We ran PET-MAD-S 1.6 (machine-learned potential) on monoclinic WTi3O8 (P2/m) (at a pressure of 5 GPa) and found that its V/N is 10.4 A^3/atom.
When hexagonal YAlO3 (P63/mmc) is calculated with r2SCAN, the V/N is 11.7 A^3/atom. When YAlO3 (P63/mmc) is measured, the volume is 12.34 Å³/atom (diffraction).
We ran SevenNet-l3i5 (machine-learned potential) on tetragonal Ge2SSe (P4/mmm) and found that its V/N is 21.7 A^3/atom.
When cubic LiTl2FeF6 (Fm-3m) is calculated with PBE+U, the V/N is 14.8 A^3/atom.